Calculated properties

r2SCAN run on Cs2Pb2STe2 (C2/m) finished: a-axis length = 15.49 Å, lattice constant b = 5.387 Å, lattice parameter c = 8.692 Å, crystallographic density D_x = 5.149 g/cm^3, average nearest-neighbor distance ⟨d_NN⟩ = 3.075 Å, β angle of the conventional unit cell = 120.7 deg
r2SCAN run on W4Mo3 (R-3m) finished: a-axis length = 4.471 Å, lattice parameter c = 19.16 Å, crystallographic density D_x = 15.37 g/cm^3, average nearest-neighbor distance ⟨d_NN⟩ = 2.736 Å, smallest first-neighbour distance of molybdenum = 2.736 Å, maximum first-shell bond length around molybdenum = 2.739 Å
r2SCAN run on Ge2Si3 (Imma) finished: a-axis length = 3.906 Å, lattice constant b = 3.908 Å, lattice parameter c = 27.60 Å, crystallographic density D_x = 3.618 g/cm^3, average nearest-neighbor distance ⟨d_NN⟩ = 2.378 Å
HSE06 run on Li8TeSe3O16 (P2) finished: a-axis length = 5.890 Å, lattice constant b = 5.907 Å, lattice parameter c = 7.974 Å, crystallographic density D_x = 4.046 g/cm^3, average nearest-neighbor distance ⟨d_NN⟩ = 1.823 Å, β angle of the conventional unit cell = 90.62 deg
HSE06+D3 run on Ga6Al2Se5S3 (P3m1) finished: a-axis length = 3.688 Å, lattice parameter c = 32.44 Å, crystallographic density D_x = 4.188 g/cm^3, average nearest-neighbor distance ⟨d_NN⟩ = 2.405 Å, smallest first-neighbour distance of gallium = 2.365 Å, maximum first-shell bond length around gallium = 2.505 Å
r2SCAN run on Nb3B2 (P4/mbm), +2% [110] uniaxial strain finished: a-axis length = 6.252 Å, lattice parameter c = 3.278 Å, crystallographic density D_x = 7.786 g/cm^3, average nearest-neighbor distance ⟨d_NN⟩ = 2.236 Å, smallest first-neighbour distance of niobium = 2.449 Å, maximum first-shell bond length around niobium = 2.844 Å [experiment: unstrained Nb3B2 (P4/mbm): density = 8 g/cm³ (X-ray); unstrained Nb3B2 (U3Si2 type, P4/mbm): a = 6.185, c = 3.281 Å]
PBEsol run on Fe3NiS6 (R-3) finished: a-axis length = 5.695 Å, lattice parameter c = 15.02 Å, crystallographic density D_x = 4.944 g/cm^3, average nearest-neighbor distance ⟨d_NN⟩ = 2.190 Å
r²SCAN+D3(BJ) run on C12H12Br2Cl2AuN2 (P-1), +1.2% uniaxial strain along [100] finished: a-axis length = 6.383 Å, lattice constant b = 7.239 Å, lattice parameter c = 9.579 Å, crystallographic density D_x = 2.653 g/cm^3, average nearest-neighbor distance ⟨d_NN⟩ = 1.312 Å, smallest first-neighbour distance of chlorine = 1.720 Å
r2SCAN run on Sr3GeO (Pnma), -2.4% uniaxial strain along [010] finished: a-axis length = 7.191 Å, lattice constant b = 9.883 Å, lattice parameter c = 7.187 Å, crystallographic density D_x = 4.571 g/cm^3, average nearest-neighbor distance ⟨d_NN⟩ = 2.669 Å, smallest first-neighbour distance of strontium = 2.512 Å [experiment: Sr3GeO (Pnma): a = 7.15, b = 10.1, c = 7.13 Å (X-ray diffraction, on the paper's own axes)]
r²SCAN+D3(BJ) run on V2Sn3Se10 (C2/m) finished: a-axis length = 13.74 Å, lattice constant b = 3.665 Å, lattice parameter c = 14.51 Å, crystallographic density D_x = 5.678 g/cm^3, average nearest-neighbor distance ⟨d_NN⟩ = 2.577 Å, β angle of the conventional unit cell = 93.03 deg
r2SCAN run on Y6ScInN8 (P2/m), +0.8% uniaxial strain along [100] finished: a-axis length = 5.975 Å, lattice constant b = 3.409 Å, lattice parameter c = 11.22 Å, crystallographic density D_x = 5.938 g/cm^3, average nearest-neighbor distance ⟨d_NN⟩ = 2.393 Å, smallest first-neighbour distance of scandium = 2.332 Å
r2SCAN run on La2Ir4GeSi3 (P-4m2) finished: a-axis length = 4.228 Å, lattice parameter c = 9.995 Å, crystallographic density D_x = 11.19 g/cm^3, average nearest-neighbor distance ⟨d_NN⟩ = 2.600 Å, smallest first-neighbour distance of silicon = 2.426 Å, maximum first-shell bond length around silicon = 2.487 Å
PBEsol run on manganese aluminum (P4/mmm) finished: a-axis length = 2.732 Å, lattice parameter c = 3.415 Å, crystallographic density D_x = 5.335 g/cm^3, average nearest-neighbor distance ⟨d_NN⟩ = 2.579 Å, smallest first-neighbour distance of manganese = 2.579 Å, maximum first-shell bond length around manganese = 2.732 Å [experiment: a = 2.77, c = 3.54 Å (τ, tetragonally distorted CsCl type); MnAl (τ (L1_0), P4/mmm): density = 5.2 g/cm³]
r2SCAN run on FeRu3Al12 (Amm2), (001) in-plane biaxial strain of -0.75% finished: a-axis length = 6.421 Å, lattice constant b = 9.028 Å, lattice parameter c = 9.133 Å, crystallographic density D_x = 4.283 g/cm^3, average nearest-neighbor distance ⟨d_NN⟩ = 2.403 Å, smallest first-neighbour distance of aluminum = 2.347 Å
PBEsol run on LaCrC2 (Amm2), 120° magnetic spiral finished: a-axis length = 4.088 Å, lattice constant b = 4.628 Å, lattice parameter c = 5.934 Å, crystallographic density D_x = 6.359 g/cm^3, average nearest-neighbor distance ⟨d_NN⟩ = 1.878 Å
r2SCAN run on HfZr3Sb2As2 (P3m1) finished: a-axis length = 3.927 Å, lattice parameter c = 13.31 Å, crystallographic density D_x = 7.899 g/cm^3, average nearest-neighbor distance ⟨d_NN⟩ = 2.745 Å
r2SCAN run on BaPdAgBiSb (Pma2), at 3 GPa finished: a-axis length = 6.793 Å, lattice constant b = 11.09 Å, lattice parameter c = 6.808 Å, crystallographic density D_x = 8.838 g/cm^3, average nearest-neighbor distance ⟨d_NN⟩ = 2.892 Å, smallest first-neighbour distance of palladium = 2.627 Å
r²SCAN+rVV10 run on Sn3Br2I4 (P-3m1), at 4 GPa finished: a-axis length = 4.211 Å, lattice parameter c = 19.45 Å, crystallographic density D_x = 5.690 g/cm^3, average nearest-neighbor distance ⟨d_NN⟩ = 3.027 Å, smallest first-neighbour distance of bromine = 2.929 Å, maximum first-shell bond length around bromine = 2.929 Å
r2SCAN run on HfCo4Ge6 (I-42m), +0.5% [110] uniaxial strain finished: a-axis length = 6.143 Å, lattice parameter c = 8.520 Å, crystallographic density D_x = 8.781 g/cm^3, average nearest-neighbor distance ⟨d_NN⟩ = 2.338 Å, smallest first-neighbour distance of hafnium = 2.777 Å, maximum first-shell bond length around hafnium = 3.456 Å
r²SCAN+D3(BJ) run on ZrSnPtSe6 (R3), at 1 GPa finished: a-axis length = 6.461 Å, lattice parameter c = 17.99 Å, crystallographic density D_x = 6.732 g/cm^3, average nearest-neighbor distance ⟨d_NN⟩ = 2.566 Å, average distance from the Zr site to its 6 nearest neighbors = 2.703 Å
r2SCAN run on PbSi5Ge6 (P3m1), at 1 GPa finished: a-axis length = 3.958 Å, lattice parameter c = 19.89 Å, crystallographic density D_x = 4.822 g/cm^3, average nearest-neighbor distance ⟨d_NN⟩ = 2.419 Å, smallest first-neighbour distance of germanium = 2.381 Å, maximum first-shell bond length around germanium = 2.610 Å
PBEsol run on zircon-type uranium(IV) silicate finished: a-axis length = 6.950 Å, lattice parameter c = 6.236 Å, crystallographic density D_x = 7.278 g/cm^3, average nearest-neighbor distance ⟨d_NN⟩ = 1.745 Å [experiment: a = 6.995, c = 6.236 Å (coffinite), density = 7.155 g/cm³ (coffinite (zircon type), 298 K, X-ray diffraction)]
r2SCAN run on MoIn2SbO8 (Cmmm) finished: a-axis length = 6.665 Å, lattice constant b = 6.860 Å, lattice parameter c = 6.410 Å, crystallographic density D_x = 6.519 g/cm^3, average nearest-neighbor distance ⟨d_NN⟩ = 1.989 Å
r2SCAN run on SBN50 (P2/m), (100) in-plane biaxial strain of -2.4% finished: a-axis length = 6.207 Å, lattice constant b = 3.781 Å, lattice parameter c = 10.25 Å, crystallographic density D_x = 5.446 g/cm^3, average nearest-neighbor distance ⟨d_NN⟩ = 1.976 Å, smallest first-neighbour distance of niobium = 1.859 Å
r2SCAN run on HgZn3S3Te (R3m) finished: a-axis length = 3.981 Å, lattice parameter c = 40.30 Å, crystallographic density D_x = 5.589 g/cm^3, average nearest-neighbor distance ⟨d_NN⟩ = 2.411 Å
r²SCAN+D3(BJ) run on β-oxygen (R-3m) (remark: doubtful) finished: a-axis length = 5.346 Å, lattice parameter c = 4.213 Å [experiment: a = 3.307, c = 11.256 Å (β)]
r2SCAN run on In2AlP2As (Cm) finished: a-axis length = 13.64 Å, lattice constant b = 4.105 Å, lattice parameter c = 5.823 Å, crystallographic density D_x = 4.425 g/cm^3, average nearest-neighbor distance ⟨d_NN⟩ = 2.448 Å, β angle of the conventional unit cell = 115.1 deg
HSE06 run on Cs2InBiI6 (Fm-3m) finished: a-axis length = 12.65 Å, crystallographic density D_x = 4.437 g/cm^3, average nearest-neighbor distance ⟨d_NN⟩ = 3.370 Å, smallest first-neighbour distance of bismuth = 3.073 Å, maximum first-shell bond length around bismuth = 3.073 Å
PBEsol run on Y4AuZn (P4/mmm) finished: a-axis length = 3.525 Å, lattice parameter c = 12.27 Å, crystallographic density D_x = 6.734 g/cm^3, average nearest-neighbor distance ⟨d_NN⟩ = 3.042 Å
r2SCAN run on palladium silicide (P-62m), +1.5% [11-20] uniaxial strain finished: a-axis length = 6.477 Å, lattice parameter c = 3.468 Å, crystallographic density D_x = 9.439 g/cm^3, average nearest-neighbor distance ⟨d_NN⟩ = 2.466 Å, smallest first-neighbour distance of palladium = 2.414 Å, maximum first-shell bond length around palladium = 2.853 Å [experiment: unstrained Pd2Si (Fe2P type, P-62m): a = 6.493 Å; unstrained Pd2Si (P-62m): density = 9.59 g/cm³]
r2SCAN run on Ca2PdAu3In2 (P3m1), at 4 GPa finished: a-axis length = 4.634 Å, lattice parameter c = 8.957 Å, crystallographic density D_x = 10.04 g/cm^3, average nearest-neighbor distance ⟨d_NN⟩ = 2.832 Å, smallest first-neighbour distance of calcium = 2.952 Å, maximum first-shell bond length around calcium = 3.480 Å
r2SCAN run on Sc2CoAs (Amm2), (010) in-plane biaxial strain of -2.4% finished: a-axis length = 3.792 Å, lattice constant b = 3.693 Å, lattice parameter c = 9.683 Å, crystallographic density D_x = 5.482 g/cm^3, average nearest-neighbor distance ⟨d_NN⟩ = 2.545 Å, smallest first-neighbour distance of arsenic = 2.429 Å